DFT (LDA) run on Mo2VS3Se3 (P3m1, #156) (remark: doubtful: it includes the strain energy of another functional's geometry) finished: formation energy = -0.90 eV per atom
GW (G₀W₀@PBE) run on titanium(IV) oxide (P3_221, #154), +2.4% biaxial strain parallel to (11-20) finished: computed band gap = 5.51 eV [experiment: unstrained TiO2 (anatase, I41/amd): band gap 3.2 eV]
DFT-r2SCAN run on trimagnesium diphosphide (Pn-3m, #224), +1.5% biaxial strain parallel to (111) finished: volume = 21.9 Å³ per atom [experiment: unstrained Mg3P2 (Pn-3m): volume 20.75 Å³/atom (diffraction)]
DFT-HSE06 run on WMo3Se8 (P-6m2) finished: computed band gap = 1.37 eV
PET-MAD-S 1.6+D3(BJ) (machine-learned potential) run on AlAuI4 (C2/m, #12), pressure: 3 GPa finished: volume = 29.7 Å³ per atom
DFT (LDA) run on WRe3S4Se4, free-standing 2D crystal finished: density of states within about 0.2 eV of the Fermi level = 0.339 states/eV per atom
rev-vdW-DF2 run on NbMnS4 (Amm2, #38), +1.6% biaxial strain parallel to (100) finished: longest distance from Nb to its first shell of neighbours = 2.476 Å, strain normal to the (100) plane = -0.846 %
DFT-PBEsol run on Ni2CdBr6, free-standing 2D crystal, -2% in-plane uniaxial strain perpendicular to the shortest lattice vector finished: electron affinity = 5.22 eV
vdW-DF-C09 run on SnHfO4 (P-4m2, #115) finished: mean electron effective mass = 0.28 electron masses
DFT-r2SCAN run on ThReB4 (Cmmm), +2% biaxial strain in the (001) plane finished: longest distance from Re to its first shell of neighbours = 2.768 Å, strain normal to the (001) plane = -1.152 %
WC run on Ti2FeMnO6 (R3, #146), pressure: 4.5 GPa finished: computed band gap = 0.00 eV
SevenNet-0 (machine-learned potential) run on PbSnSr2O6 (P4mm, #99) finished: formation energy = -1.93 eV per atom
DFT-PBEsol run on Al2VGe (P4/mmm, #123) finished: density = 5.008 g/cm³, mean distance to the nearest neighbour = 2.714 Å, lattice constant a = 4.013 Å, lattice constant c = 3.656 Å, mean distance from the Al site to its 12 nearest neighbours = 2.755 Å
DFT-PBEsol run on CuAgCo2 (P2/m, #10), +0.75% biaxial strain parallel to (001) finished: volume = 12.4 Å³ per atom
DFT-PBEsol run on Ni4ScLuO8 (C2/m, #12) finished: density = 6.443 g/cm³, mean distance to the nearest neighbour = 1.908 Å, lattice constant a = 15.55 Å, lattice constant b = 3.352 Å, lattice constant c = 5.809 Å, β of the conventional cell = 97.22 °
PET-OMat-S (machine-learned potential) run on hexagonal close-packed platinum finished: shear modulus (Hill average) = 29.17 GPa, Young's modulus (Hill average) = 84.21 GPa, elastic constant C11 = 285.2 GPa, elastic constant C12 = 237.8 GPa, elastic constant C13 = 212.8 GPa, elastic constant C33 = 329.0 GPa [experiment: Pt (fcc, Fm-3m): Young's modulus 173 GPa (293 K); Pt (phase not stated): shear modulus 61 GPa (78 K, wire, torsional oscillation)]
DFT-PBE run on NaLiTiCoO4 (Cm), +3% shear strain between [001] and [010] finished: mean distance to the nearest neighbour = 2.007 Å, shortest distance from Na to its first shell of neighbours = 2.292 Å, longest distance from Na to its first shell of neighbours = 2.407 Å
DFT-PBEsol run on AlY3O6 (R3, #146), -1.6% biaxial strain parallel to (0001) finished: strain normal to the (0001) plane = 1.759 %
DFT-PBE run on WTiHf2Si8 (C222, #21) finished: volume = 15.0 Å³ per atom
DFT-PBEsol run on CuBiSeO (P4/nmm, #129), pressure: 7.5 GPa finished: computed smallest direct gap = 0.701 eV
DFT-PBEsol run on Hf2LaKO6 (I-42m, #121), +3% axial strain along [001] at fixed cross-section finished: energy relative to the unstrained cell = 12.26 meV/atom, uniaxial stress, positive in tension = 9.194 GPa
DFT (LDA) run on ReMoS4 (P-6m2) finished: density of states within about 0.2 eV of the Fermi level = 0.560 states/eV per atom
PET-OMat-S (machine-learned potential) run on HgCdSTe (R3m, #160), under +1.5% shear between [1-100] and [0001] finished: energy relative to the unstrained cell = 0.179 meV/atom, shear stress = 0.133 GPa
CHGNet 0.3.0 (machine-learned potential) run on orthorhombic LISe, -3% biaxial strain parallel to (010) finished: energy relative to the unstrained cell = 3.243 meV/atom, mean in-plane stress, positive in tension = -0.570 GPa